Ti2W in P-3m1 was studied in OFR2, where its density of states within about 0.4 eV of the Fermi level equals 1.385 states/eV per atom. Within SOGGA, Ni4YAs2 in P4_2/mnm is found to have a density of states within about 0.4 eV of the Fermi level of 0.774 states/eV per atom. A (110) surface slab of BiSnInMg (~7 Å thick, indexed on the ordered crystal's axes, outermost In replaced by Cd) was studied in PBEsol, where its mean distance to the nearest neighbour equals 3.152 Å, its height between the outermost atoms equals 4.769 Å and its distance from a replaced site to the nearest atom of the rest of the film equals 3.193 Å. Within r2SCAN, the (100) surface of CrAsTe in Pca21 (6.3 Å film) is found to have a net magnetic moment of 1.0 μB per atom. Within HISS, the (010) surface of Cd4HgSeTe4 in Cm (9.1 Å film) (remark: doubtful: it includes the strain energy of another functional's geometry) is found to have a surface energy of 0.2 J/m². Within r2SCAN, Sn2Cd2As3Sb in C2 is found to have a lattice constant a of 13.68 Å, a lattice constant b of 6.246 Å and a lattice constant c of 6.280 Å. Within r2SCAN+SOC, Sb substituting for Sn (next to 12 Nb) in Ta2Nb10Sn3As in Pmmm (1 in 6) (remark: doubtful: it includes the strain energy of another functional's geometry) is found to have a substitution energy of -0.5 eV. A tantalum dopant on a molybdenum site in MoSrO4 in P2_1/c (1 in every 4 substituted) was studied in r2SCAN+rVV10, where its substitution energy equals 0.3 eV. Within r2SCAN, a neutral Sb-on-P antisite in In3PSb2 in P-3m1 (24-atom cell) is found to have a density of states within about 0.4 eV of the Fermi level of 0.460 states/eV per atom. A gold dopant on a copper site in elpasolite CuNaRb2F6 (1 in every 4 substituted) was studied in r2SCAN, where its lattice constant a equals 8.439 Å, its mean distance from the doped site to its 6 nearest neighbours equals 2.094 Å and its change in volume per atom equals 3.400 %. Within PBEsol, a (100) film of TiMn2Ga3 (about 8 Å thick ({110} on the underlying tetragonal axes), with Zn for the outermost Ga) (remark: doubtful) is found to have a density of states within about 0.2 eV of the Fermi level of 0.849 states/eV per atom, a spin polarisation near the Fermi level of -16.70 % and a largest spin moment on one atom of 3.307 μB. Within HSE06, the (110) surface of CaGaI3 in C2/m (19.4 Å film) is found to have an ionization potential of 6.3 eV. Within PBEsol, a (11-20) surface slab of Zn2MgP2 (~8 Å thick, indexed on the ordered crystal's axes, outermost Zn replaced by Cu) is found to have a mean distance to the nearest neighbour of 2.357 Å, a height between the outermost atoms of 5.937 Å and a distance from a replaced site to the nearest atom of the rest of the film of 2.259 Å. The (001) surface of KAu3Sn3 in Pmmn (9.3 Å film) was studied in PET-OMat-S (machine-learned potential), where its surface energy equals 0.4 J/m². Within optPBE-vdW, the neutral titanium vacancy (next to 1 C and 5 N) in NbTi2CN2 in I4mm (supercell of 54 atoms) is found to have a density of states within about 0.4 eV of the Fermi level of 0.342 states/eV per atom. A nickel dopant on a zinc site in InZnAgPd in F-43m (1 in every 8 substituted) was studied in r2SCAN, where its density of states within about 0.4 eV of the Fermi level equals 0.298 states/eV per atom. CoHgC4N4S4 in I-4 was studied in r2SCAN, where its lattice constant a equals 11.10 Å and its lattice constant c equals 4.588 Å. In experiments on it, a = 11.109 Å (X-ray diffraction). Within SevenNet-l3i5+D3(BJ) (machine-learned potential), the neutral cesium vacancy (7-fold site) in LiCs2PO4 in Cmc2_1 (32-atom supercell, referenced to the pure elements) is found to have a formation energy of 3.7 eV. Within HSE06, a (100)-oriented surface of Al6P5Sb in C2 (film thickness 17.7 Å) is found to have a calculated smallest direct gap of 1.448 eV. Within MACE-MPA-0 (machine-learned potential), neutral arsenic on the gallium site (site 4 of 4) in Ga4InP4As in R3m (30-atom supercell, referenced to the pure elements) is found to have a formation energy of 1.9 eV. The neutral chromium vacancy in Ni6CrSb in P4/mmm (32-atom supercell, referenced to the pure elements) was studied in PET-OMat-S (machine-learned potential), where its formation energy equals 1.3 eV. Within r2SCAN+rVV10, a (100)-oriented surface of Al5Ni2Nb in I4/mmm (film thickness 7.9 Å) is found to have a work function of 4.5 eV. Within AK13, a neutral Cd vacancy (site 5 of 5) in MgCd5S6 in P3m1 (48-atom cell) is found to have a calculated widest gap near the Fermi level of 2.972 eV and a calculated gap between filled and empty levels of 0.000 eV. Pb substituting for Al (site 2 of 4) in Ga2Al4AsSb5 in P3m1 (1 in 16) was studied in SevenNet-l3i5 (machine-learned potential), where its substitution energy equals 0.7 eV. The (100) surface of LaRhSiN in P4/nmm (4.0 Å film) was studied in r2SCAN, where its surface energy equals 1.5 J/m². Al2TeSSe in Cc was studied in PBEsol, where its hole mass (harmonic mean over directions) equals 0.547 m_e, its shear modulus (Hill average) equals 14.86 GPa, its Young's modulus (Hill average) equals 36.85 GPa, its highest zone-centre vibration of the computed cell equals 460.8 cm⁻¹, its energy of mixing from Al2S2Se and Al2Te2Se in the I41md structure equals -3.938 meV/atom and its Poisson's ratio (Hill average) equals 0.240. A chlorine dopant on a tellurium site (site 1 of 7) in Mo3TiSTe7 in Pm (1 in every 14 substituted) was studied in HSE06, where its density of states within about 0.4 eV of the Fermi level equals 0.412 states/eV per atom. Within r2SCAN+D3(BJ), the neutral gallium vacancy (next to 1 In and 3 Te) in Ga2InTeSe2 in P3m1 (supercell of 48 atoms) is found to have a calculated widest gap near the Fermi level of 0.486 eV and a calculated gap between filled and empty levels of 0.000 eV. Within r2SCAN, a neutral Sb-on-Al antisite in InGa2AlSb4 in I-4 (32-atom cell) is found to have a mean outward shift of the defect site's first shell of neighbours of 0.245 Å and a largest shift of a host atom of 0.245 Å. A (010)-oriented surface of CaBaO2 in Pnma (film thickness 7.3 Å) was studied in HSE06, where its mean distance to the nearest neighbour equals 2.306 Å, its distance between the film's outermost nuclei equals 5.613 Å and its shortest distance between two atoms equals 2.199 Å. Cd2BaRb2Se3S in Cm was studied in AK13, where its mean electron effective mass equals 0.70 electron masses. A nitrogen dopant on an oxygen site (5-fold site) in Ta2SrBa3O9 in P6_3/m (1 in every 18 substituted) was studied in HSE06 (remark: doubtful), where its calculated widest gap near the Fermi level equals 2.161 eV.